## In3 Pt1 Y8 [P6₃mc]
r2SCAN results
volume: 28.0 Å³ per atom

## H5 La1 Na1 Rh1 [P4/nmm]
r2SCAN results
volume: 12.8 Å³ per atom

## Ag1 Cs1 La2 Se4 [Cmcm]
r²SCAN+rVV10 results
volume: 31.1 Å³ per atom

## Al3 C3 W2 Zr4 [C2/c]
r2SCAN results
volume: 15.4 Å³ per atom

## Cs2 F4 O2 Os1 [I4/mmm]
r2SCAN results
volume: 20.9 Å³ per atom

## As1 Cs1 Eu1 S3 [P2₁/c]
r²SCAN+rVV10 results
volume: 27.8 Å³ per atom
expt.: volume = 27.98 Å³/atom (100 K, diffraction)

## Bi2 In1 Na1 Rb2 [Ibam]
r²SCAN+rVV10 results
volume: 37.8 Å³ per atom

## Al1 Au2 Sn1 [R3̄m]
r2SCAN results
volume: 19.6 Å³ per atom

## Na4 Rh3 S8 V1 [R3̄m]
r2SCAN results
volume: 17.8 Å³ per atom

## CuC₄N₁₀H₁₀Cl₂ [P1̄]
r²SCAN+rVV10 results
volume: 9.9 Å³ per atom
expt.: volume = 10.47 Å³/atom (295 K, diffraction)

## Tl2MnAuBr6 [P1]
r²SCAN+U+rVV10 results
volume: 29.6 Å³ per atom

## CsNaNpF6 [P-31c]
r2SCAN results
volume: 22.4 Å³ per atom

## Ca2 Ge4 Pt3 Zn1 [P4̄m2]
r2SCAN results
volume: 18.8 Å³ per atom

## Bi1 Ce2 Sb1 Te2 [P4̄m2]
r²SCAN+rVV10 results
volume: 30.8 Å³ per atom

## La2 Ru1 Zn1 [P2₁/m]
r2SCAN results
volume: 25.4 Å³ per atom

## Cr1 Sn1 V6 [Pm3̄]
r2SCAN results
volume: 14.1 Å³ per atom